First-principles data

When tetragonal Mg₂Sc₂Co [No. 139] is calculated with LAK (remark: doubtful: it relaxed to a cell whose proportions differ from the given one's by over 8%), the ΔEf is -0.20 eV/atom.

We ran revTPSS on trigonal Ni₅Cu₄Sn₂Sb [No. 156] and found that its electronic DOS in a window of about ±0.4 eV centered on the Fermi energy is 0.562 states/eV per atom.

Measurements on ZnSb2O6 (P42/mnm) at ambient pressure find a volume of 11.19 Å³/atom (diffraction). When monoclinic ZnSb₂O₆ [No. 12] (at p = 5 GPa) is calculated with PET-OMat-S (machine-learned potential), the average volume per atom is 12.2 Å³ per atom.

We ran PET-MAD-S 1.6 (machine-learned potential) on rhombohedral KSn₂As₂ [No. 166] and found that its GH is 18.14 GPa, its isotropic Young's modulus in the Voigt–Reuss–Hill (VRH) scheme is 46.69 GPa, its C11 is 68.46 GPa, its C12 is 32.43 GPa, its C13 is 17.52 GPa and its C33 is 60.41 GPa.

When double perovskite Ca₂CoTeO₆ (spin polarization neglected) is calculated with DFT (PBEsol), the ΔE vs. the FM-initialized calculation is 314.1 meV per Co atom.

Measurements on C2N2S3 (Pnma) find a = 10.14, b = 12.82, c = 4.35 Å (diffraction, on the paper's own axes). We ran HSE06+D3 on orthorhombic C₂N₂S₃ [No. 62] (at p = 8 GPa) and found that its unit-cell edge length a is 9.544 Å, its b is 11.70 Å, its lattice parameter c is 3.630 Å, its crystallographic density Dx is 2.429 g/cm³, its average nearest-neighbor distance ⟨dNN⟩ is 1.426 Å and its d_min(S–first shell) is 1.660 Å.

When monoclinic Ca₂V₃O₈ [No. 12] (+1.5% isotropic strain within the (001) plane) is calculated with hybrid DFT (HSE06), the unit-cell edge length a is 11.32 Å, the b is 6.262 Å, the lattice parameter c is 4.821 Å, the crystallographic density Dx is 3.787 g/cm³, the average nearest-neighbor distance ⟨dNN⟩ is 1.907 Å and the d_min(Ca–first shell) is 2.319 Å.

We ran HSE06+D3 on β-acetonitrile (C₂H₃N) [No. 36] (at p = 1 GPa) and found that its calculated smallest valence-to-conduction band gap at the same k-point is 8.231 eV and its directionally averaged hole effective mass (harmonic mean) is 1.724 m_e.